First-principles data

MgSn<sub>2</sub>Pb<sub>2</sub>Se<sub>5</sub> in Cm by DFT-PBEsol → volume 26.1 Å3/atom
Sr<sub>2</sub>MgAu in P4/mmm, (110) surface, 16.1 Å film by DFT-PBEsol → density of states within about 0.2 eV of the Fermi energy 0.768 states/eV per atom
HfZr3Mn4Rh4Ge4 in P-43m by r2SCAN+rVV10 (remark: doubtful: it includes the strain energy of another functional's geometry) → mixing energy relative to ZrMnRhGe and HfMnRhGe in the F-43m structure -0.200 meV/atom
TiRuO<sub>3</sub> in R-3, neutral Ti monovacancy, 40-atom cell, from the pure elements by OFR2 (remark: doubtful: it includes the strain energy of another functional's geometry) → formation enthalpy 4.80 eV
V3Ru5 in Pbam, Hf substituting for V (8-fold site), 1 in 12 by DFT (r2SCAN) → density of states within about 0.4 eV of the Fermi energy 0.550 states/eV per atom
HgZn<sub>4</sub>S<sub>4</sub>Se in Imm2 by PET-OMat-S (machine-learned potential) → volume 22.1 Å3/atom
CaPd<sub>4</sub>In<sub>2</sub>, (100)-oriented film, about 8 Å thick (on the ordered crystal's own axes) by DFT (r2SCAN) → vacuum work function 4.28 eV
CaScTaIr<sub>2</sub> in I-4m2, (100) surface, 4.3 Å film by MS-B86bl (remark: doubtful: it includes the strain energy of another functional's geometry) → surface energy per unit area 1.46 J m-2
Cs<sub>2</sub>ThCl<sub>6</sub> in Fm-3m, Ba-for-Cs substitution, 1 in 8 by hybrid DFT (HSE06) → computed largest energy gap near the Fermi level 6.207 eV, computed E<sub>gap</sub> (HOMO-LUMO) 0.000 eV, net spin magnetic moment per cell 1 μB, largest local spin magnetic moment μ<sub>spin</sub> 0.111 μB
BaFeO<sub>3</sub> in Pm-3m, Co-for-Fe substitution, 12.5% Co by BEEF-vdW → density of states within about 0.4 eV of the Fermi energy 0.289 states/eV per atom, net spin magnetic moment per cell 28.13 μB, largest local spin magnetic moment μ<sub>spin</sub> 2.975 μB
α-SnS in Pnma, Ni substituting for Sn, 1 in 16 by r2SCAN+rVV10 → net spin magnetic moment per cell 2 μB, largest local spin magnetic moment μ<sub>spin</sub> 1.329 μB
Sc2PdCuAl4 in Amm2 by MACE-MPA-0 (machine-learned potential) → K<sub>0</sub> 99 GPa
GaBNP, 2D sheet by WC → VBM depth below vacuum 5.44 eV
Pd<sub>4</sub>Au<sub>3</sub>In<sub>2</sub> in C2/m, neutral In monovacancy, 36-atom cell, from the pure elements by PET-MAD-S 1.6 (machine-learned potential) → formation enthalpy 2.50 eV
ordered Mg<sub>0.25</sub>Zn<sub>0.75</sub>O in I4/mmm, (100) surface, 4.3 Å film by hybrid DFT (HSE06) → computed smallest valence-to-conduction band gap at the same k-point 3.396 eV; vs measured: Mg0.25Zn0.75O (alloy, wurtzite, P63mc): band gap = 3.8 eV (film, 300 K, optical absorption)
2H-silicon by GFN1-xTB (tight binding) → volume 22.0 Å3/atom; vs measured: Si (Fd-3m): volume = 20.02 Å³/atom (298 K, diffraction)
AgCu<sub>6</sub> in Immm by DFT (r2SCAN) → length of lattice vector a 2.646 Å, length of lattice vector b 3.474 Å, unit-cell parameter c 18.77 Å, mass density 9.415 g/cm^3, mean nearest-neighbour distance 2.529 Å, shortest interatomic contact 2.508 Å
Sc<sub>4</sub>CoPd<sub>2</sub>Zn in R-3m by AM05 → computed E<sub>gap</sub> 0.00 eV
ordered Cd<sub>0.25</sub>Zn<sub>0.75</sub>Se in Amm2, Br-for-Se substitution (next to 2 Cd and 2 Zn), 1 in 16 by DFT (LDA) (remark: doubtful: it includes the strain energy of another functional's geometry) → ΔE<sub>sub</sub> 0.70 eV
RbAuI<sub>4</sub>O<sub>12</sub> in C2 by r2SCAN+D3(BJ)-ATM → computed largest energy gap near the Fermi level 2.642 eV, computed E<sub>gap</sub> (HOMO-LUMO) 2.642 eV; vs measured: band gap = 2.5 eV
InAu<sub>2</sub>SbBi<sub>2</sub>, (11-20)-oriented film, about 9 Å thick (on the ordered crystal's own axes), with Ag for the outermost In by SG4 → vacuum work function 4.08 eV
Co<sub>2</sub>Al<sub>3</sub>Si in Fd-3m, neutral Al on the Si site, 24-atom cell, from the pure elements by PET-MAD-S 1.6 (machine-learned potential) → formation enthalpy 0.13 eV
TaMo<sub>2</sub> in P-3m1, neutral Mo monovacancy (next to 8 Mo), 36-atom cell by HSEsol → density of states within about 0.4 eV of the Fermi energy 0.513 states/eV per atom
Zr4GeP2 in P21/m, neutral P vacancy, 28-atom cell, from the pure elements by DFT (r2SCAN) → formation enthalpy 3.85 eV
Ba<sub>2</sub>Ga<sub>3</sub>Si in P-6m2 by DFT (r2SCAN) → length of lattice vector a 4.323 Å, unit-cell parameter c 10.32 Å
Cu3AsS4 in I-42m, P substituting for As, 1 in 4 by hybrid DFT (HSE06) (remark: doubtful: it includes the strain energy of another functional's geometry) → ΔE<sub>sub</sub> -0.75 eV
OsIn<sub>3</sub> in P4<sub>2</sub>/mnm by AM05 → volume 22.3 Å3/atom
Mn5Si3-type Y<sub>5</sub>Si<sub>3</sub>, Lu-for-Y substitution (15-fold site), 1 in 20 by DFT-PBEsol → density of states within about 0.4 eV of the Fermi energy 0.673 states/eV per atom
Sc<sub>3</sub>Pt<sub>2</sub>, (10-10)-oriented film, about 12 Å thick, with Pd for the outermost Pt by HSE12s → vacuum work function 3.73 eV
α-tantalum hemicarbide by DFT-PBEsol → density of states within about 0.4 eV of the Fermi energy 0.271 states/eV per atom
Hf<sub>4</sub>TiC<sub>2</sub>N<sub>3</sub> in Immm by hybrid DFT (HSE06) → computed E<sub>gap</sub> 0.00 eV
Co2Ni3Al3 in Amm2 by DFT (LDA) → density of states within about 0.4 eV of the Fermi energy 0.776 states/eV per atom, electron spin polarization in an energy window around E<sub>F</sub> -31.62 %, largest local spin magnetic moment μ<sub>spin</sub> 0.673 μB